DFT results

Crystal & Symmetry & System & Theory & Remark & Result & observed \\
\hline
tetragonal intermetallic Ca2Pd3 & No. 127 & (1 0 0) slab, 7.0-Å-thick slab & GGA-PBEsol & - & calculated band gap 0.00 eV & - \\
tetragonal Sn2TiO4 (tin titanium oxide) & No. 135 & Ni replacing Sn (Ni_Sn), 1 of 8 replaced & HSEsol & - & calculated widest gap near the Fermi level 1.737 eV; calculated gap between filled and empty levels 1.737 eV; net spin moment of the cell 2 μB; largest spin moment on one atom 1.694 μB & undoped Sn2TiO4 (P42/mbc): band gap 1.5 eV (powder, surface photovoltage spectroscopy) \\
monoclinic ordered Hf0.75Zr0.25S0.5Se1.5 & No. 6 & freestanding sheet, 1-layer-thick film & HSE06+D3 & - & electron affinity 4.91 eV & - \\
monoclinic CsHF & No. 12 & Cl replacing F (Cl_F), 1 of 8 replaced & HSE & - & calculated widest gap near the Fermi level 5.952 eV; calculated gap between filled and empty levels 5.952 eV & - \\
Mg2Sc6N & Fm-3m & - & GGA-PBEsol & without LO-TO splitting & top optical phonon 415 cm-1 & - \\
cubic AlVO4 (aluminum vanadium oxide) & No. 216 & Cd replacing Al (Cd_Al), 1 of 8 replaced & vdW-DF & doubtful: it includes the strain energy of another functional's geometry & substitution energy 6.34 eV & - \\
cubic intermetallic AuAg3In8 & No. 221 & - & SevenNet-0 (machine-learned potential) & - & volume 25.3 Å³/atom & - \\
monoclinic Tl3In2I5 (thallium indium iodide) & No. 12 & - & PET-OMat-S (machine-learned potential) & without LO-TO splitting & top optical phonon 68 cm-1 & - \\
monoclinic ordered Sn0.5Si1.5GeC & No. 6 & neutral antisite Sn on the Si sublattice (Sn_Si) (site 5 of 6), calculated in a cell of 32 atoms & GGA-PBEsol & - & density of states within about 0.4 eV of the Fermi level 0.108 states/eV per atom & - \\
monoclinic intermetallic La2Ni & No. 12 & (1 1 0) slab, 10.5-Å-thick slab & BLYP & - & work function 1.43 eV & - \\
orthorhombic BaCaCdSb2 (barium calcium cadmium antimonide) & No. 36 & (1 0 0) slab, 7.1-Å-thick slab & GGA-PBEsol & - & surface energy 0.75 J/m2 & - \\
rhombohedral intermetallic Co2Cu2Al & No. 166 & (10-11) slab, 4.4-Å-thick slab & GGA-PBEsol & - & density of states within about 0.2 eV of the Fermi level 1.002 states/eV per atom; spin polarisation near the Fermi level -48.77 %; largest spin moment on one atom 1.524 μB & - \\
monoclinic ordered CdSe0.75Te0.25 & No. 6 & P replacing Se (P_Se) (site 3 of 3), 1 of 12 replaced & r²SCAN & - & substitution energy 2.23 eV & - \\
Ag7Al & P-1 & neutral N interstitial, 24-atom cell & GGA-PBEsol & - & density of states within about 0.4 eV of the Fermi level 0.270 states/eV per atom & - \\
orthorhombic ordered In0.2Ga0.8P0.8As0.2 & No. 44 & Ge replacing Ga (Ge_Ga) (site 3 of 4), 1 of 12 replaced & r²SCAN+SOC & doubtful: it includes the strain energy of another functional's geometry & substitution energy 1.86 eV & - \\
hexagonal MgCr6P4 (magnesium chromium phosphide) & No. 187 & neutral antisite Mg on the Cr sublattice (Mg_Cr) (11-fold site), calculated in a cell of 33 atoms & PBEsol+DMFT & - & largest lasting moment of a d shell in the paramagnet 0.724 μB; largest instantaneous moment of a d shell 2.077 μB & - \\
monoclinic ordered PtSe1.5Te0.5 & No. 6 & Sb replacing Te (Sb_Te), 1 of 4 replaced & r²SCAN+D3(BJ) & - & density of states within about 0.4 eV of the Fermi level 0.233 states/eV per atom & - \\
trigonal intermetallic AuCu2InSn4 & No. 164 & (10-10) slab, 11.3-Å-thick slab & DFT-LDA & doubtful: it includes the strain energy of another functional's geometry & surface energy 0.83 J/m2 & - \\
Ti2CoGa3 & P63/mmc & (10-10) surface, 4.3 Å film & r²SCAN & - & work function 4.02 eV & - \\
rhombohedral Lu3TeSe2H3 & No. 155 & - & PET-OMAD-S (machine-learned potential) & - & energy of formation -1.16 eV/atom & - \\
orthorhombic MgRhSi2 (magnesium rhodium silicide) & No. 63 & - & HSE & - & density of states within about 0.2 eV of the Fermi level 0.238 states/eV per atom & - \\
TlIO4 & I41/a & neutral O vacancy, 24-atom cell, from the pure elements & DFT-LDA & doubtful: it includes the strain energy of another functional's geometry & defect formation energy 0.05 eV & - \\
cubic Mn2Rh6B (manganese rhodium boride) & No. 225 & - & HISS & - & density of states within about 0.4 eV of the Fermi level 0.501 states/eV per atom; spin polarisation near the Fermi level -3.91 %; largest spin moment on one atom 4.467 μB & - \\
PtNi2 & I41/amd & (001) surface, 5.5 Å film & PET-OMat-S (machine-learned potential) & - & surface energy 2.01 J/m2 & - \\
V7Mo2 & C2/m & (100) surface, 13.5 Å film & HSE & - & density of states within about 0.2 eV of the Fermi level 0.802 states/eV per atom & - \\
rhombohedral InGa6As7 (indium gallium arsenide) & No. 160 & neutral Ga vacancy defect (Vac_Ga) (site 1 of 6), supercell size: 42 atoms, reference: pure elements & GGA-PBEsol & doubtful: it relaxed to a cell whose proportions differ from the given one's by over 8% & defect formation energy 3.04 eV & - \\
YPdAl5 & P4/mmm & neutral Al vacancy (12-fold site), 28-atom cell, from the pure elements & HSE & doubtful: it includes the strain energy of another functional's geometry & defect formation energy 1.61 eV & - \\
cubic intermetallic HfPdAgIn & No. 216 & Si replacing In (Si_In), 1 of 8 replaced & PET-OMAD-S (machine-learned potential) & - & substitution energy 0.32 eV & - \\
tetragonal intermetallic TiCuAl6 & No. 123 & W replacing Ti (W_Ti), 1 of 4 replaced & SG4 & - & substitution energy 1.37 eV & - \\
ferroelectric LiNbO3 & R3c & Pt substituting for Nb, 1 in 8 & GAM & - & substitution energy 8.89 eV & - \\
orthorhombic BaSr2Ga2Si2 (barium strontium gallium silicide) & No. 71 & - & r²SCAN & - & lattice constant a 4.208 Å; lattice constant b 4.946 Å; lattice constant c 19.00 Å; density 4.267 g/cm³; mean distance to the nearest neighbour 2.888 Å; shortest distance between two atoms 2.516 Å & - \\
rhombohedral Y2Ni2Se (yttrium nickel selenide) & No. 166 & - & r²SCAN & - & density of states within about 0.2 eV of the Fermi level 0.640 states/eV per atom; spin polarisation near the Fermi level -32.80 %; largest spin moment on one atom 0.363 μB & - \\